Simulation summary

When Fr$_{2}$NaScBr$_{2}$Cl$_{4}$ (I4/mmm, #139) (in the Fr$_{2}$AgScBr$_{2}$Cl$_{4}$ lattice) is calculated with PBE0, the calculated direct gap E$_{g}$,dir is 5.816 eV.
When KLa$_{2}$NbO$_{6}$ (C2/m, #12) (biaxial ε$_{∥}$ = +2%, (001) plane) is calculated with TASK, the calculated energy band gap is 5.08 eV.
We ran r2SCAN meta-GGA on A15 V3Au (Pm-3n) (-0.8% biaxial strain in the (110) plane) and found that its ρ is 10.32 g/cm³, its average nearest-neighbor distance ⟨d$_{NN}$⟩ is 2.478 Å, its shortest V–neighbor distance in the first coordination shell is 2.401 Å, its distance from vanadium to the furthest atom in its first coordination sphere is 2.988 Å and its perpendicular strain ε$_{⊥}$ along the (110) normal is 0.844 %.
We ran DD-r2SCANH on Rb$_{3}$VSe$_{4}$ (I$\bar{4}$3m, #217) and found that its calculated direct gap E$_{g}$,dir is 3.070 eV.
When HfRuIrAl (F$\bar{4}$3m, #216) (uniaxial [111] strain of +2%) is calculated with HSE06 hybrid DFT, the calculated energy band gap is 0.50 eV.
We ran DFT (PBEsol) on Sc2Se3 (R-3c) and found that its volume is 23.5 A^3/atom.
When MgPtSi (F$\bar{4}$3m, #216) is calculated with DFT-LDA (remark: without LO-TO splitting), the highest Γ-point phonon frequency is 314 cm⁻¹.
We ran DFT (PBEsol) on Pb$_{3}$SiO$_{6}$ (R$\bar{3}$, #148) (remark: doubtful) and found that its ε$_{∞}$ (isotropic average) is 9.142 and its orientationally averaged refractive index in the long-wavelength limit is 3.024.
We ran HSE06 hybrid DFT on Ru$_{2}$CoPtNi$_{2}$Al$_{6}$ (I4mm, #107) and found that its magnetization M is 0.06 μB per atom.
We ran HSE06 hybrid DFT on KLiCdS$_{2}$ (I$\bar{4}$m2, #119) (in the KLiZnS$_{2}$ lattice) and found that its calculated direct gap E$_{g}$,dir is 3.357 eV.
When PtRh$_{3}$ (Cmmm, #65) is calculated with HSE06 hybrid DFT, the calculated energy band gap is 0.00 eV.
We ran DFT (PBEsol) on MgAl$_{2}$O$_{4}$ spinel (Fd$\bar{3}$m, #227) and found that its volume is 9.5 A^3/atom. Measurements on it find a volume of 9.87 Å³/atom (diffraction).
When In$_{3}$BP$_{3}$As (Amm2, #38) is calculated with r2SCAN meta-GGA (remark: without LO-TO splitting), the highest Γ-point phonon frequency is 596 cm⁻¹.
We ran DFT (PBEsol) on ZnSi$_{3}$ (P$\bar{6}$m2, #187) and found that its electronic density of states near the Fermi level (within about 0.2 eV) is 0.377 states/eV per atom, its average electron speed at the Fermi level is 11.62 10⁵ m/s, its direction-averaged Drude plasma frequency is 12.75 eV, its in-plane Drude plasma frequency is 13.29 eV, its ω$_{p}$ ∥ c is 11.59 eV and its direction-averaged resistivity scaling figure of merit (ρ$_{0λ}$) is 4.644 10⁻¹⁶ Ω m².
We ran r2SCAN meta-GGA on AlInSbBi (Pmm2, #25) and found that its lowest zone-centre optic mode frequency (negative when imaginary) is 41.58 cm⁻¹.
We ran SOGGA11 on TaAs (I4$_{1}$md, #109) (+1.5% strain along [001], no Poisson relaxation) and found that its elastic strain energy is 2.749 meV/atom and its uniaxial tensile stress (negative in compression) is 3.463 GPa.
We ran HSE06 hybrid DFT on LiCaRuGa$_{3}$ (R3m, #160) and found that its volume is 17.6 A^3/atom.
We ran r2SCAN meta-GGA on HfTi$_{2}$C (Cmmm, #65) and found that its cell length a is 4.616 Å, its b-axis lattice constant is 8.762 Å, its unit cell dimension c is 3.088 Å, its ρ is 7.611 g/cm³ and its average nearest-neighbor distance ⟨d$_{NN}$⟩ is 2.147 Å.
We ran MACE-MPA-0+D3(BJ) (machine-learned potential) on K$_{2}$BaCd$_{2}$O$_{4}$ (C2/m, #12) and found that its formation enthalpy is -1.62 eV atom⁻¹.
When Y$_{2}$PtAl (Amm2, #38) is calculated with DFT (PBEsol), the lowest zone-centre optic mode frequency (negative when imaginary) is 88.07 cm⁻¹.
We ran vdW-DF2 on NaHSe (I4mm, #107) (remark: without LO-TO splitting) and found that its highest Γ-point phonon frequency is 2257 cm⁻¹.
We ran DFT (PBEsol) on TaNi$_{2}$Si$_{3}$ (P$\bar{4}$m2, #115) and found that its volume is 14.1 A^3/atom.
When BaHOCl (P6$_{3}$mc, #186) (in the BaHOBr lattice) is calculated with r2SCAN+D3(BJ), the static dielectric constant is 7.4.
When NbWMo$_{4}$ (Cmmm, #65) is calculated with DFT (PBEsol), the electronic density of states near the Fermi level (within about 0.2 eV) is 0.502 states/eV per atom, the Hill-averaged shear modulus G$_{H}$ is 121.3 GPa, the Young's modulus (Voigt–Reuss–Hill average) is 316.8 GPa, the Voigt-Reuss-Hill Poisson ratio ν$_{VRH}$ is 0.306, the speed of sound (longitudinal, polycrystalline) is 6.100 km s⁻¹ and the speed of sound (shear waves, polycrystal) is 3.227 km s⁻¹.
We ran DFT (PBEsol) on TiO$_{2}$-II (Pbcn, #60) (remark: doubtful: two programs disagree under PBEsol) and found that its volume is 10.1 A^3/atom. In experiments on TiO2 (P42/mnm), the volume is 10.40 Å³/atom (diffraction).
When NaAgGa$_{2}$Te$_{4}$ (I$\bar{4}$, #82) (-2.25% biaxial (001) strain at constant perpendicular cell length) is calculated with HSE06 hybrid DFT, the average nearest-neighbor distance ⟨d$_{NN}$⟩ is 2.669 Å, the shortest Te–neighbor distance in the first coordination shell is 2.601 Å and the distance from tellurium to the furthest atom in its first coordination sphere is 2.927 Å.
When ordered In$_{0.2}$Ga$_{0.2}$Al$_{0.6}$P (Imm2, #44) is calculated with PET-MAD-S 1.6 (machine-learned potential), the formation enthalpy is -0.61 eV atom⁻¹.
When SrMg$_{5}$As$_{4}$ (P$\bar{3}$m1, #164) is calculated with DFT-LDA, the formation enthalpy is -0.82 eV atom⁻¹.
When Ca$_{2}$IrRhN$_{2}$ (Pmmm, #47) is calculated with HSE06 hybrid DFT, the volume is 16.5 A^3/atom.
We ran MACE-MPA-0 (machine-learned potential) on MnCd$_{3}$O$_{4}$ (Pmmm, #47) (remark: not the ground state) and found that its volume is 13.1 A^3/atom.
When zinc-blende InBi is calculated with BLYP, the electronic density of states near the Fermi level (within about 0.4 eV) is 0.207 states/eV per atom.
We ran HSE06 hybrid DFT on Ta$_{2}$Si (P$\bar{3}$m1, #164) and found that its volume is 17.5 A^3/atom.